DFT results

crystal, space group, case, functional, mean atomic volume [Å³/atom], experiment
Ag2BaTe4Zr, Cmm2, -, r²SCAN, 35, -
ordered Sn0.5Ge0.5, F-43m, at p = 4.5 GPa, PBE, 28, -
cubic Laves phase V2Zr, -, -, PBEsol, 16, volume = 17.01 Å³/atom (diffraction)
β-NaS, P63/mmc, -, PBE, 23, NaS (R-3m): volume = 26.23 Å³/atom (diffraction)
ZrSeS, Imma, -, PET-OMat-S (machine-learned potential), 25, -
bismite (Bi2O3), -, -1.5% (010) biaxial strain, PBEsol, 16, unstrained Bi2O3 (P21/c): volume = 16.47 Å³/atom (diffraction)
Al5Ni2, I4/mmm, -, EAM (force field), 13, -
CuZn2InSe4, I-42m, -, PET-MAD-S 1.6+D3(BJ) (machine-learned potential), 23, -
LiSbO2, C2/c, -, PBEsol, 12, -
hexagonal perovskite Cl3NiRb, -, -, r²SCAN, 25, volume = 24.74 Å³/atom (diffraction)
Ti2Nb3VN6, Cm, -1% biaxial strain in the (001) plane, PET-OMat-S (machine-learned potential), 10, -
LiCl, P63mc, at 4 GPa, PET-MAD-S 1.6 (machine-learned potential), 18, LiCl (Fm-3m) at ambient pressure: volume = 17.00 Å³/atom (diffraction)